Simulation summary

[r²SCAN+U] Rb5NiO4 in Pbca (remark: the magnetic order is undecided): net spin moment = 0.00 Bohr magnetons per atom
[DFT (r2SCAN)] ScMg₄Hf₃Ir₈ in No. 221: formation energy per atom = -0.88 eV/atom
[hybrid DFT (HSE06)] Na₂MgNb₄O₈ in No. 13: formation energy per atom = -2.46 eV/atom
[r²SCAN+rVV10] Rb2ZnSnTe4 in C2/c: formation energy per atom = -0.76 eV/atom
[r²SCAN+rVV10] TiNbSi₂Te₂ in No. 99: cell volume per atom = 20.6 Å³ per atom
[r²SCAN+rVV10] ZnIn₂GeN₄ in No. 82: cell volume per atom = 13.2 Å³ per atom
[DFT (r2SCAN)] BePtS₂ in No. 131: theoretical density = 6.70 g/cc, signed distance to the hull of all other phases (positive above) = 47 meV/atom
[DFT (r2SCAN)] rubidium disilicate in No. 15: shear modulus G = 14 GPa, Young modulus = 36 GPa; vs observed: Rb2Si2O5 (amorphous): shear modulus = 13.9 GPa
[DFT (r2SCAN)] TaNbC₂(101̄4) surface in No. 166: surface energy per unit area = 1.62 J m⁻²
[r²SCAN+U] copper(I) aluminate in No. 33: bulk modulus = 136 GPa; vs observed: CuAlO2 (R-3m): bulk modulus = 200 GPa (high-pressure X-ray diffraction)
[an independent-particle absorption spectrum (r²SCAN+rVV10, shifted to HSE06's gap)] Tl4BaSe7 in Pmn21: Δn(ω→0) in the IPA = 0.693, polarization-dependent absorption edge shift = 0.44 eV, long-wavelength refractive index (IPA) = 3.22, independent-particle electronic dielectric constant = 10.36, maximum theoretical power conversion efficiency (PCE) of a solar absorber layer 50 nm thick = 18.6 %, calculated absorption onset offset E_onset − Eg = 0.16 eV
[DFT (r2SCAN)] Ti₂GeO₆(310) surface in No. 60: surface energy per unit area = 1.15 J m⁻²